DFT results

According to TPSS, rock-salt KBr has a cell volume per atom of 38.4 Å3/atom. Experiment gives it a volume of 35.69 Å³/atom (diffraction).
According to PBE, Sn$_3$Se$_2$O$_4$ in No. 5 has an effective mass of electrons of 0.28 m_e.
According to rev-vdW-DF2, Pb$_3$Ge$_5$ in No. 6 (on the lattice of Sn3Ge5) has a calculated bandgap of 0.00 eV.
At the PBEsol level, monoclinic V$_2$MnO$_6$ shows a shortest bond length from Mn to its first coordination sphere of 1.980 angstrom and a longest Mn bond length in the first coordination shell of 2.175 angstrom.
At the PBE level, Na6GeSe in P-6m2 (remark: doubtful: it includes the strain energy of another functional's geometry) shows a formation enthalpy of -0.37 eV/atom.
At the LDA level, Ge9Si in I-4m2 (+1.12% shear strain between [001] and [110]) shows an average distance from each atom to its closest neighbor of 2.416 angstrom, a shortest bond length from Si to its first coordination sphere of 2.394 angstrom and a longest Si bond length in the first coordination shell of 2.403 angstrom.
According to PBEsol, GaSbSeTe$_2$ in No. 44 has a lattice parameter a of 4.132 angstrom, a lattice parameter b of 5.990 angstrom, a unit cell dimension c of 21.43 angstrom, a D$_{calc}$ of 6.582 g/cc, an average distance from each atom to its closest neighbor of 2.890 angstrom and a shortest bond length from Ga to its first coordination sphere of 2.804 angstrom.
At the r2SCAN level, Rb2Mn4O9 in P42/m shows a net spin moment of 0.80 Bohr magnetons per atom.
At the PBE level, VFeSb in F-43m (on the lattice of NbFeSb) shows a highest spin moment of any atom of 0.000 μB, a ν$_{VRH}$ of 0.327, a polycrystalline longitudinal sound velocity of 4.747 km/s, an aggregate shear-wave velocity V$_S$ of 2.406 km/s and a θ$_D$ from elastic constants of 308.6 K.
At the PBE level, AlCuCoRu in No. 216 shows a calculated bandgap of 0.00 eV.
At the PBEsol level, NiCoRu$_2$ in No. 187 shows a net spin moment of 0.19 Bohr magnetons per atom.
According to PBEsol, ordered Ge$_{0.8}$Si$_{0.2}$ in No. 74 (-3% biaxial strain in the (010) plane) has a total energy per atom referenced to zero strain of 21.74 meV atom⁻¹ and an average in-plane stress (tensile positive) of -5.166 GPa.